Simulation summary

crystal	space group	system	functional	remark	atomic volume [Å³ per atom]	experimental value
In$_2$Se	C2/m	-	HSEsol	doubtful: this method may have relaxed the cell to another structure than the given one	26.9	-
CuRhPt$_2$Al$_4$	P4mm	-	r2SCAN+SOC	-	13.8	-
1T-HfSe$_2$	P$\bar{3}$m1	-	HSE06+D3	-	25.5	-
BeIn2SnAs2P2	C2	-	HSE06	-	23.8	-
monoclinic ordered Sc3Al0.5Ga0.5Si2	C2/m	-1.6% biaxial strain in the (001) plane	PBEsol	-	17.7	-
NiCu$_3$Al$_2$	Cmmm	-	optB88-vdW	-	12.6	-
CaCdO2	Pnma	-	r²SCAN	-	13.6	-
CsH$_2$N	Cm	-	r2SCAN+D3(BJ)	-	17.9	-
Sr2AgMg	Amm2	-	vdW-DF	-	36.3	-
Sb2S2Se	R-3m	at 4.5 GPa	rVV10	-	24.0	-
InGa$_3$N$_3$As	P3m1	-	SCAN+rVV10	doubtful: the cell isn't fully relaxed	14.9	-
pyrite-type ZnO$_2$	-	-1.5% (001) biaxial strain	AM05	-	9.5	-
Ga$_5$N$_3$PAs	Imm2	-	PBEsol	-	14.8	-
YGaAl2N4	Pmm2	-	optB88-vdW	-	12.7	-
W$_5$AlN$_6$	P3m1	-	AM05	-	11.3	-
CdI2-type SnSe$_2$	-	-1.5% (0001) biaxial strain	r2SCAN+D3(BJ)	-	25.8	unstrained SnSe2 (P-3m1): volume 25.64 Å³/atom (diffraction)
MgCd$_2$ZnTe$_4$	R3m	-	r2SCAN+SOC	-	33.2	-
AlB$_2$N$_2$P	I$\bar{4}$m2	-	PET-OMat-S (machine-learned potential)	-	9.5	-
Mo$_2$SSe$_2$Te	Pm	-2% (001) biaxial strain	HSE06+D3	-	20.1	-
HfTaPt$_{10}$	C2/m	-	HSE06	-	15.6	-
In$_2$Al$_3$As$_5$	I$\bar{4}$m2	under an applied pressure of 3 GPa	r2SCAN+SOC	-	24.0	-
BaGaAlSe$_4$	P4/nbm	-	rev-vdW-DF2	-	29.6	-
Lu$_2$S$_2$Te	P$\bar{3}$m1	-	r2SCAN+D3(BJ)+SOC	-	24.7	-
Mg$_2$SnGeP$_4$	I$\bar{4}$	-	r2SCAN+rVV10	-	23.3	-
NbFeCoSi	F-43m	-	r2SCAN+rVV10	-	12.3	-
CsGeSbI6	P312	-	SevenNet-0 (machine-learned potential)	-	52.6	-
W$_2$IrRh	P4/mmm	-	BEEF-vdW	-	15.2	-
In$_4$AlP$_4$Bi	Imm2	-	GFN1-xTB (tight binding)	-	27.7	-
RbTaF6	Fm-3m	-	PBEsol	-	25.9	-
GdSnS	P4/nmm	-	MACE-MPA-0 (machine-learned potential)	-	29.7	-
RbBe$_2$BO$_3$F$_2$	R32	-	r2SCAN+D3(BJ)	-	12.2	volume 12.53 Å³/atom (293 K, diffraction)
Ni$_4$CuAgAl$_6$	C2/m	-	PBEsol	-	12.6	-